formula	symmetry	system	method	result	observed
Cd1 Cu2 Ge4 S10	I4̄2d	-	r²SCAN	average volume per atom 21.5 Å^3/atom	-
Mo1 Si2 Tb2(001) slab	C2/m	-	r²SCAN	work function Φ 3.15 eV	-
Zr	Cmcm	-	r²SCAN	shear elastic modulus 42 GPa; Young's modulus (Y) 109 GPa	Zr (P63/mmc): shear modulus 36.3 GPa (sound velocities), Young's modulus 96.5 GPa (298 K)
Al1 Ba1 Ge1 Li1 Mg1 N4	I4̄	site: Ba1	r2SCAN+U ΔSCF, scaled to measurement	estimated lowest 4f→5d absorption energy of Ce³⁺ 2.10 eV	-
Ba6 Ni2 O18 Sr1 W3	P3̄m1	-	r²SCAN	net magnetic moment μ 0.00 μB/atom	-
LiCa2CeSeS3	Pnma	-	r²SCAN	formation energy per atom -2.20 eV/atom	-
H2 Na1 O4 Sb1	C2/c	-	HSE	calculated minimum direct band gap 4.92 eV	-
Cr1 Cu1 F6 K2	Fm3̄m	-	r2SCAN+U	maximum on-site magnetic moment 2.51 Bohr magnetons; Js 0.00 T; min(E_non-FM) − EFM -1 meV per magnetic atom	-
C17 Rb1 Sc22	P1̄	-	r²SCAN	D_calc 3.38 g/cm³; cohesive energy 5.99 eV/atom; density of states at the Fermi level 0.363 per eV per atom	-
ordered AlSe₀.₂₅S₀.₇₅	P6₃/mmc	-	r2SCAN+rVV10	B0 34 GPa	-
ordered Cd₀.₅Zn₀.₅Te	P4̄m2	-	DD-r2SCANH with spin-orbit coupling	DD-r2SCANH minimum direct gap minus fundamental gap 0.00 eV	-
N3 Sb1 Zn2	C2/m	-	r2SCAN+rVV10	calculated minimum direct band gap 1.45 eV	N3 Sb1 Zn2 (alloy, P63mc): band gap 1.55 eV (film, 4.25 K, near-band-edge photoluminescence)
Ga1 N1 Ni3	Pm3̄m	-	r²SCAN	calculated bandgap energy 0.00 eV	-
Al1 Hf1 Ni1(001) slab	Imma	nonmagnetic calculation	r²SCAN	work function Φ 3.80 eV	-
purple gold (AuAl₂)	-	-	r²SCAN	formation energy per atom -0.48 eV/atom	formation enthalpy -30.2 kcal/mol, or -0.437 eV/atom (298 K)
B2 Ge1 O4	Ama2	-	r²SCAN	shear elastic modulus 103 GPa; Young's modulus (Y) 252 GPa	-
Ag1 Ga1 La1 O6 Ta1	P2₁	-	r²SCAN	net magnetic moment μ 0.00 μB/atom	-
As2 Sn1 Sr1	I4/mcm	-	r2SCAN+rVV10	shear elastic modulus 31 GPa; Young's modulus (Y) 77 GPa	-
Al4 F30 In4 Mg1 Pb1	P1̄	-	r2SCAN+rVV10	D_calc 4.67 g/cm³; energy above the convex hull of competing phases 9 meV/atom; cohesive energy 4.68 eV/atom	-
Al1 Ca1 Na1 O6 Te1	R3	-	HSE	average volume per atom 10.6 Å^3/atom	-
Fe1 Mg7 O8	Fm3̄m	-	r2SCAN+U	D_calc 3.90 g/cm³; energy above the convex hull of competing phases 9 meV/atom	-
Si6 Ta1 W2	C222	-	r2SCAN+rVV10	net magnetic moment μ 0.00 μB/atom	-
franklinite (ZnFe₂O₄)	-	-	HSE	average volume per atom 10.8 Å^3/atom	volume 10.74 Å³/atom (diffraction)
NaSc3B4Sb2	P-3m1	-	r2SCAN, with faces that a learned potential relaxed and DFT didn't	nanoparticle formation energy ΔEf at a size of 5 nm, using slab models relaxed only with a machine-learned interatomic potential -0.568 eV/atom	-